Calculated properties

compound  space group  lab value  functional  remark  result
RbAuI3  C2/m, no. 12  a = 13.447, b = 7.873, c = 8.767 Å (single crystal, 200 K, single-crystal X-ray diffraction, on the paper's own axes)  rVV10  -  a 13.252 Å; lattice constant b 7.966 Å; c lattice constant 8.770 Å; β angle 118.00 °
Na2Ti3O7  P21/m, no. 11  volume 12.16 Å³/atom (diffraction)  LDA  -  cell volume per atom 11.6 Å³ per atom
KSb5S8  Pc, no. 7  -  r2SCAN  -  atomization energy per atom 3.14 eV atom⁻¹
CsVO3  Pbcm, no. 57  -  HSEsol  -  ΔHf -2.46 eV atom⁻¹
schreibersite (Fe3P)  -  -  OFR2  -  cell volume per atom 10.9 Å³ per atom
BaSO4  Pnma  -  revPBE  from a calculation that gave no moduli  C11 68.6 GPa; C12 31.9 GPa; C13 30.6 GPa; C33 74.4 GPa; C44 -1.6 GPa; C66 12.4 GPa
orthorhombic YF3  Pnma, no. 62  a = 6.367, b = 6.858, c = 4.393 Å (orthorhombic beta-YF3 type, 293 K, Pnma setting, X-ray diffraction, on the paper's own axes)  r2SCAN  -  a 6.372 Å; lattice constant b 6.869 Å; c lattice constant 4.384 Å
LiV3O8  P21/m, no. 11  -  r2SCAN  -  a 6.687 Å; lattice constant b 3.547 Å; c lattice constant 11.736 Å; β angle 104.67 °
Zn4Si2O7(OH)2·H2O  Imm2, no. 44  formation enthalpy -3865 kJ/mol for Zn4Si2H4O10 (298.15 K, melt solution calorimetry)  LAK  -  ΔHf -1.94 eV atom⁻¹
α-LiFePO4  -  formation enthalpy -1616 kJ/mol (high-temperature drop calorimetry)  r2SCAN  -  ΔHf -2.19 eV atom⁻¹
Mn2SiO4 olivine  -  ordered moment 2.56 μB (tephroite, single crystal, for Mn, 20 K, M1 site, antiferromagnetic component, in applied magnetic field, polarized neutron diffraction)  rev-vdW-DF2  -  site-resolved spin magnetic moment of Mn 4.11 μB
spinel ZnGa2O4  Fd-3m, no. 227  -  HSEsol  the highest of several  LO phonon frequency at Γ 693 1/cm